1. Ni9InSn2 (P4/mmm): r²SCAN a-axis lattice constant 3.693 Å, c lattice constant 11.07 Å
2. InGa2AlSb4 (P-4m2): r²SCAN a-axis lattice constant 4.418 Å, c lattice constant 12.51 Å
3. CsVN2 (I4_1/amd, no. 141): HSE a-axis lattice constant 5.855 Å, c lattice constant 8.278 Å, density 4.959 g/cm^3, nearest-neighbor distance averaged over all atoms 2.202 Å, mean bond length at the Cs site for 20-fold coordination 3.494 Å
4. L10 manganese aluminum: r²SCAN a-axis lattice constant 2.722 Å, c lattice constant 3.617 Å [lab value: a = 2.773, c = 3.608 Å (powder, synchrotron X-ray diffraction)]
5. IrCo3Ag3Cu (P-4m2, no. 115): GGA-PBEsol a-axis lattice constant 3.854 Å, c lattice constant 7.220 Å
6. Sc3NiAu2 (P4/mmm, no. 123), Pt incorporated on the Ni sublattice, 1 of 4 replaced: r²SCAN a-axis lattice constant 3.295 Å, c lattice constant 10.11 Å, ⟨dNN⟩ (dopant site, 8-fold coordination) 2.809 Å, volume change per atom 1.063 %
7. Ga3Al3P2As4 (Pm, no. 6): r²SCAN a-axis lattice constant 5.598 Å, length of lattice vector b 3.963 Å, c lattice constant 11.88 Å
8. SrAu2Zn2 (Cmme, no. 67): GGA-PBEsol a-axis lattice constant 6.449 Å, length of lattice vector b 6.464 Å, c lattice constant 9.984 Å
9. HfNbTi2C4 (P-1, no. 2): r²SCAN a-axis lattice constant 3.151 Å, length of lattice vector b 5.434 Å, c lattice constant 5.459 Å, density 7.830 g/cm^3, nearest-neighbor distance averaged over all atoms 2.199 Å, mean bond length at the Ti site for 6-fold coordination 2.200 Å
10. hexagonal tungstia (P6/mmm, no. 191), Ag incorporated on the W sublattice, dopant: Ag, 16.7%: r²SCAN a-axis lattice constant 7.404 Å, c lattice constant 3.810 Å, ⟨dNN⟩ (dopant site, 6-fold coordination) 1.990 Å, volume change per atom 0.974 %
11. Ba2GeBi2 (C2/m), Ca substituting for Ba (10-fold site), 1 in 12: r²SCAN a-axis lattice constant 12.95 Å, length of lattice vector b 4.591 Å, c lattice constant 13.44 Å, ⟨dNN⟩ (dopant site, 10-fold coordination) 3.707 Å, volume change per atom -1.256 %
12. BaSrZnP2 (Cmc2_1, no. 36): r²SCAN a-axis lattice constant 4.295 Å, length of lattice vector b 16.72 Å, c lattice constant 7.510 Å, density 4.339 g/cm^3, nearest-neighbor distance averaged over all atoms 2.745 Å, minimum nearest-neighbour distance 2.495 Å
13. ZrTiN (Pmn2_1, no. 31): r²SCAN a-axis lattice constant 3.172 Å, length of lattice vector b 5.198 Å, c lattice constant 5.184 Å
14. YRh4B4 (P4_2/nmc, no. 137): r²SCAN a-axis lattice constant 5.309 Å, c lattice constant 7.415 Å [lab value: a = 5.31, c = 7.402 Å (single crystal, 293 K, single-crystal X-ray diffraction)]
15. ordered W0.5Mo0.5S0.5Te1.5 (Pm, no. 6), Cl incorporated on the Te sublattice (site 3 of 6), 1 of 12 replaced: r²SCAN+D3(BJ) a-axis lattice constant 6.242 Å, length of lattice vector b 3.364 Å, c lattice constant 13.68 Å, ⟨dNN⟩ (dopant site, 3-fold coordination) 2.453 Å, volume change per atom -1.411 %
16. Ta2Mo2SSe7 (Pm), I substituting for Se (site 4 of 7), 1 in 14: r²SCAN+D3(BJ) a-axis lattice constant 5.850 Å, length of lattice vector b 3.374 Å, c lattice constant 13.00 Å, ⟨dNN⟩ (dopant site, 3-fold coordination) 2.789 Å, volume change per atom 2.077 %